Simulation summary

Task: estimate the mBJ result for neutral V_O (site 3 of 4) in MgZn3O4 (space group P3m1, No. 156) (supercell size: 32 atoms).
Answer: theoretical largest spacing between adjacent energy levels near the Fermi level 2.582 eV and theoretical occupied-unoccupied gap 2.582 eV
Experimentally, MgZn3O4 (alloy, P63mc) has a band gap of 3.83 eV (film, optical absorption).

Q: What does HSE06@PBE give for neutral V_O in tetragonal zirconia (supercell size: 24 atoms)?
A: The theoretical largest spacing between adjacent energy levels near the Fermi level is 3.698 eV and the theoretical occupied-unoccupied gap is 1.976 eV.
In the lab, undoped ZrO2 (tetragonal, P42/nmc) shows a band gap of 5.8 eV.